First-principles data

At the HSE06 level, NaBa2Lu5O10 in P21/c shows a theoretical band gap of 4.92 eV.

According to derived from the filling of voids (a learned potential's choice of filling), strontium fluorotitanate in Fm-3m (element: K) has a K intercalation capacity of 93 mAh/g.

At the r2SCAN level, Ni6Fe3Si3O16 in C2 shows a formation enthalpy of -1.87 eV/atom.

At the HSE06 level, RbAuBr3Cl in P21 shows a theoretical band gap of 2.45 eV.

According to r2SCAN, TiVNiAl7 in I4/mmm has a bulk modulus B0 of 128 GPa.

At the r2SCAN+rVV10 level, LaBiOSe2 in R-3m shows a magnetization M of 0.00 μB/atom.

According to LDA against the same mixture, ordered Rb0.2Li0.8F in I41/amd (compare: mixture) has a LDA energy relative to the mixture of competing phases of 47 meV/atom.

According to HSE06, GeNBr in Pca21 has a theoretical band gap of 4.01 eV.

At the r2SCAN level, Pb2AlF4 in I4/mmm shows a formation enthalpy of -2.63 eV/atom.

At the r2SCAN+U level, Bi4NiCoO8 in P-1 shows a formation enthalpy of -1.26 eV/atom.

At the r2SCAN+rVV10 level, Pb2CuO2Br2 in P21/m shows a mean atomic volume of 21.2 A^3/atom.

At the r2SCAN+rVV10 level, Ag2HgGeTe4 in I-4 shows an energy relative to competing phases of 7 meV/atom.

At the r2SCAN level, Au2InGa2 in P63/mmc shows a mean atomic volume of 20.2 A^3/atom.

At the r2SCAN+rVV10 level, AsTeI in C2/m shows a density of 5.71 g/cm3 and an energy of cohesion of 2.46 eV/atom.

According to HSE06, SbSeI in I41md has a theoretical minimum direct energy gap of 2.08 eV.

According to PBE, caustic soda in Fddd has a formation enthalpy of -1.29 eV/atom. In experiments on NaOH (rhombic, Cmcm), the formation enthalpy is -425 kJ/mol (298 K).

At the r2SCAN+rVV10 level, CsAuAs2 in C2/m shows a bulk modulus B0 of 30 GPa.

According to r2SCAN, KPuO2(CO3) in P63/mmc has a magnetization M of 0.00 μB/atom.

According to HSE06, aluminum orthophosphate in C222 has a theoretical minimum direct energy gap of 7.38 eV and a density of 1.49 g/cm3. In the lab, AlPO4 (hexagonal, P3121) shows a density of 2.59 g/cm³ (298 K).

According to PBE, beryllium silicon nitride in Pmc21 has a mean atomic volume of 8.4 A^3/atom. When BeSiN2 (Pna21) is measured, the volume is 8.36 Å³/atom (diffraction).

At the r2SCAN level, Y3CHSe2 in R3m shows a mean atomic volume of 18.7 A^3/atom.

At the a learned potential, in random cells that it relaxed and DFT didn't level, beta1-trinickel silicide shows a chemical ordering energy from an ML potential on its own optimized structures, without DFT reoptimization of 160 meV/atom.

According to HSE06+D3, Bi2HgO2Se2 in C2/m has a theoretical minimum direct energy gap of 2.45 eV, a density of 9.38 g/cm3 and an energy relative to competing phases of 39 meV/atom.

At the r2SCAN level, Li3Ru2ZnP3 in P4/nmm (spin polarisation off) shows a mean atomic volume of 15.4 A^3/atom.